Simulation summary

According to HSE06, wurtzite-derived β-copper(I) gallium oxide (ε_biax = -1.6% in the (010) plane) has a cell parameter a of 5.337 Å, a length of lattice vector b of 6.706 Å, a unit cell dimension c of 5.284 Å, a density of 5.805 g/cm³, a mean nearest-neighbour (NN) spacing of 1.889 Å and a min. Cu–1NN distance of 2.034 Å. Measurements on CuGaO2 (Pna21) find a = 5.46, b = 6.61, c = 5.274 Å (293 K, synchrotron powder X-ray diffraction, on the paper's own axes). Measurements on unstrained CuGaO2 (R-3m) find a density of 6.034 g/cm³ (X-ray).
According to r2SCAN+D3(BJ), niobium(IV) sulfide (space group R-3m) (uniaxial [1-100] strain of +4.5%) has a cell parameter a of 3.476 Å, a unit cell dimension c of 18.00 Å, a density of 4.271 g/cm³, a mean nearest-neighbour (NN) spacing of 2.477 Å, a min. S–1NN distance of 2.477 Å and a longest S–neighbour distance in the first coordination sphere of 2.500 Å. As measured, unstrained NbS2 (phase not stated) has a density of 4.4 g/cm³.
According to r²SCAN, B2 CoGa (space group Pm-3m) (ε_biax = +1.5% in the (111) plane) has a cell parameter a of 2.864 Å, a density of 9.098 g/cm³, a mean nearest-neighbour (NN) spacing of 2.440 Å, a min. Ga–1NN distance of 2.440 Å, a longest Ga–neighbour distance in the first coordination sphere of 2.493 Å and an out-of-plane strain normal to (111) of -0.922 %. As measured, unstrained CoGa (CsCl type, Pm-3m) has a = 2.88 Å.
According to r²SCAN, germanium(II) selenide (space group P63/mmc) (external pressure of 1 GPa) has a cell parameter a of 3.867 Å, a unit cell dimension c of 6.911 Å, a density of 5.626 g/cm³, a mean nearest-neighbour (NN) spacing of 2.823 Å, a min. Ge–1NN distance of 2.823 Å and a longest Ge–neighbour distance in the first coordination sphere of 2.823 Å. In the lab, GeSe (orthorhombic, Pnma) at ambient pressure shows a density of 5.52 g/cm³.
At the r²SCAN level, ScCo2C (space group P6222) (external pressure of 2.5 GPa) shows a cell parameter a of 4.689 Å, a unit cell dimension c of 7.015 Å, a density of 6.521 g/cm³, a mean nearest-neighbour (NN) spacing of 2.044 Å, a min. C–1NN distance of 1.852 Å and a longest C–neighbour distance in the first coordination sphere of 1.852 Å.
According to r²SCAN, PbSnSeTe (space group P4mm) has a cell parameter a of 4.454 Å, a unit cell dimension c of 12.75 Å, a density of 6.992 g/cm³ and a mean nearest-neighbour (NN) spacing of 2.957 Å.
According to HSE06, Mg2VO3 (space group Immm) has a cell parameter a of 2.966 Å, a length of lattice vector b of 4.253 Å, a unit cell dimension c of 9.045 Å, a density of 4.295 g/cm³, a mean nearest-neighbour (NN) spacing of 2.090 Å and a min. O–1NN distance of 2.075 Å.
At the PBEsol level, EuPtAl2 (space group Cmcm) shows a cell parameter a of 4.201 Å, a length of lattice vector b of 10.62 Å, a unit cell dimension c of 7.173 Å, a density of 8.322 g/cm³, a mean nearest-neighbour (NN) spacing of 2.643 Å and a minimum Pt–neighbor distance d_min of 2.547 Å.
According to PBEsol, Heusler HfCo2Sn (space group Fm-3m) has a cell parameter a of 6.165 Å, a density of 11.77 g/cm³ and a mean nearest-neighbour (NN) spacing of 2.670 Å. Experimentally, it has a = 6.218 Å (298 K) and a density of 11.56 g/cm³ (AlCu2Mn type, X-ray density).
According to PBEsol, CsNaInBi (space group R3m) has a cell parameter a of 5.235 Å, a unit cell dimension c of 20.49 Å, a density of 4.915 g/cm³ and a mean nearest-neighbour (NN) spacing of 3.325 Å.
According to HSE06+D3, CaAu2GeS2Se2 (space group C2) (ε_biax = -1.2% in the (100) plane) has a cell parameter a of 10.89 Å, a length of lattice vector b of 6.999 Å, a unit cell dimension c of 6.366 Å, a density of 6.074 g/cm³, a mean nearest-neighbour (NN) spacing of 2.370 Å and a min. Au–1NN distance of 2.312 Å.
At the r²SCAN level, α-tungsten monocarbide (uniaxial [11-20] strain of -3%) shows a cell parameter a of 2.910 Å, a unit cell dimension c of 2.847 Å, a density of 15.90 g/cm³, a mean nearest-neighbour (NN) spacing of 2.182 Å, a min. C–1NN distance of 2.182 Å and a longest C–neighbour distance in the first coordination sphere of 2.206 Å. Experimentally, unstrained WC (P-6m2) has a density of 15.7 g/cm³ (pore-free). Experimentally, unstrained WC (hexagonal, P-6m2) has a = 2.916, c = 2.844 Å.